Computed values

With optB86b-vdW, we obtain for CsCr₂O₆ [#227] (remark: doubtful: it includes the strain energy of another functional's geometry) a formation energy of -1.9 eV per atom.
In experiments on Te (P3121), the shear modulus is 16 GPa (trigonal), the Young's modulus is 41 GPa, the C11 is 33 GPa, the C12 is 8.45 GPa (single crystal), the C13 is 24.9 GPa (trigonal, single crystal, 298 K) and the C33 is 71.7 GPa (trigonal, single crystal, 298 K). With GGA-PBEsol, we obtain for t-Te (remark: doubtful) a shear modulus (Hill average) of 23.52 GPa, a Young's modulus (Hill average) of 58.11 GPa, an elastic constant C11 of 53.90 GPa, an elastic constant C12 of 13.10 GPa, an elastic constant C13 of 33.72 GPa and an elastic constant C33 of 88.43 GPa.